Simulation summary

compound	symmetry	system	method	remark	result	experiment
ScCdInO₄	R3m	-	GGA-PBE	-	orientationally averaged effective hole mass (harmonic average) 2.377 m_e	-
A15 niobium stannide	-	-	GGA-PBEsol	-	E_f -0.22 eV per atom	NbSn0.3333 (alloy, Pm-3n): formation enthalpy = -21.59 kJ/mol (298 K, Knudsen effusion mass spectrometry at high temperature)
CoAuCu	P3m1	-	GGA-PBE	-	cell volume per atom 14.0 Å^3/atom	-
Ta₃NbC₄	Pm3̄m	+0.8% (001) biaxial strain	GGA-PBEsol	doubtful: it includes the strain energy of another functional's geometry	energy relative to the unstrained structure 8.700 meV atom⁻¹	-